Calculations on LuHBrI [P-3m1] (P-3m1-ordered, unlike-pair fraction 15%) with rev-vdW-DF2 yield a cell volume per atom of 23.0 A^3/atom.
With GGA-PBEsol, we obtain for KGaS2 [C2] a cell volume per atom of 30.0 A^3/atom.
With rev-vdW-DF2, we obtain for ZrSnSe2Te2 [P2/m] a cell volume per atom of 30.0 A^3/atom.
With r²SCAN, we obtain for MnCo3Ga2 [P-3m1] (uniaxial strain ε = +1.2% along [1-100]) a cell volume per atom of 11.6 A^3/atom.
Calculations on PtPd2NiGe4 [Pm] with GGA-PBEsol yield a cell volume per atom of 15.3 A^3/atom.
With r²SCAN, we obtain for AuPd3 [Cmmm] (at 6 GPa) a cell volume per atom of 15.1 A^3/atom.
Calculations on BaBe2CdB2O6F2 [P-3] with GGA-PBEsol yield a cell volume per atom of 10.7 A^3/atom.
With HSE06+D3, we obtain for Ga8TeSe4S3 [P3m1] a cell volume per atom of 24.6 A^3/atom.
Experiment gives Cu3Sn (Cmcm) a volume of 14.29 Å³/atom (293 K, diffraction). With PBEsol+SOC, we obtain for Cu3Sn [I4/mmm] a cell volume per atom of 13.8 A^3/atom.
Calculations on ScAgZnAl [F-43m] with HSE yield a cell volume per atom of 17.2 A^3/atom.
When unstrained YC2 (I4/mmm) is measured, the volume is 13.95 Å³/atom (diffraction). With PBEsol+SOC, we obtain for alpha-YC2 (uniaxial strain ε = +1% along [110]) a cell volume per atom of 13.6 A^3/atom.
With GGA-PBEsol, we obtain for Mo4Au [Fmmm] a cell volume per atom of 15.6 A^3/atom.
Calculations on IrNi2Si4 [R-3m] with HSE yield a cell volume per atom of 13.4 A^3/atom.
With r²SCAN, we obtain for SrMgIn2Ga2 [P-3m1] a cell volume per atom of 24.4 A^3/atom.
Measurements on unstrained MnCO3 (R-3c) find a volume of 10.29 Å³/atom (295 K, diffraction). Calculations on rhodochrosite (MnCO3) [R-3c] (-2% uniaxial strain along [0001]) with r²SCAN yield a cell volume per atom of 10.1 A^3/atom.
As measured, TiCr2 (P63/mmc) at ambient pressure has a volume of 14.05 Å³/atom (diffraction). Calculations on TiCr2 [Fd-3m] (at 12 GPa) with PET-OMAD-S (machine-learned potential) yield a cell volume per atom of 12.3 A^3/atom.